[r2SCANh] Ca10In2O13 [P-1]: average volume per atom = 14 A^3/atom
[r2SCAN+rVV10] NaBi3Se5 [C2/m]: average volume per atom = 28 A^3/atom
[r²SCAN] GdBiZr6O16 [I-4m2]: average volume per atom = 12 A^3/atom
[r²SCAN] NbV26N27 [P-6m2]: average volume per atom = 9 A^3/atom
[r2SCAN+rVV10] Th2CBi2 [R-3m]: average volume per atom = 28 A^3/atom
[r²SCAN] Mo2CdB2 [I-4m2]: average volume per atom = 12 A^3/atom
[r2SCAN+rVV10] Sr2BeO3 [Cmce]: average volume per atom = 13 A^3/atom
[r²SCAN] Ca4Ir7As6 [Im-3m]: average volume per atom = 17 A^3/atom
[r2SCAN+rVV10] La3Au3Sb4 [I-43d]: average volume per atom = 26 A^3/atom
[r²SCAN] Ni2Th7O12 [P-3m1]: average volume per atom = 15 A^3/atom
[r2SCAN+rVV10] Rb2TeSe [Pmmn]: average volume per atom = 44 A^3/atom
[r²SCAN] AgZn2GaSe4 [I-42m]: average volume per atom = 24 A^3/atom
[r²SCAN] Sr6MgCu22 [Fm-3m]: average volume per atom = 17 A^3/atom
[HSE] ZnNiO2 [R-3m]: average volume per atom = 9 A^3/atom
[r²SCAN] LiTaIr3 [R-3m]: average volume per atom = 15 A^3/atom
[r²SCAN] YHf2Re6 [Cmcm]: average volume per atom = 18 A^3/atom
[r2SCAN+rVV10] Cu6TeS2 [Fd-3m]: average volume per atom = 16 A^3/atom
[r²SCAN] YCo [R-3m]: average volume per atom = 23 A^3/atom
[r²SCAN] Co3RhIr2 [P-62m]: average volume per atom = 13 A^3/atom
[HSE] ordered Hg0.5Cd0.5O [R-3m]: average volume per atom = 17 A^3/atom; vs experimental value: Hg0.5Cd0.5O (C2/m): volume = 15.04 Å³/atom (diffraction)
[r²SCAN] Nb4Pd7Mo8Se8S16 [R3m]: average volume per atom = 19 A^3/atom
[r²SCAN] Zr16Cd5Ga5N8 [P-6m2]: average volume per atom = 17 A^3/atom
[r2SCAN+rVV10] Rb8PdI6 [Pm-3m]: average volume per atom = 44 A^3/atom
[r2SCAN+rVV10] LGSe [I-42d]: average volume per atom = 23 A^3/atom; vs experimental value: LiGaSe2 (Pna21): volume = 22.98 Å³/atom (diffraction)
[r²SCAN] Co4NbTe4 [I4/m]: average volume per atom = 21 A^3/atom
[r²SCAN] Mg2FeIr2 [C2/m]: average volume per atom = 16 A^3/atom
[r²SCAN] Ti26CuC26 [Fm-3m], spin-unpolarized: average volume per atom = 10 A^3/atom
[r²SCAN] scandium(III) telluride [C2/c]: average volume per atom = 30 A^3/atom; vs experimental value: Sc2Te3 (Fddd): volume = 29.41 Å³/atom (298 K, diffraction)
[r2SCAN+rVV10] LiAgCdAl2S5 [C222]: average volume per atom = 21 A^3/atom
[r²SCAN] TaIr3Pd2 [P4mm]: average volume per atom = 15 A^3/atom
[r2SCAN+rVV10] In19P15Te6 [P31m]: average volume per atom = 28 A^3/atom
[r²SCAN] LiTi2Ta6Nb10C15S6 [P31m]: average volume per atom = 13 A^3/atom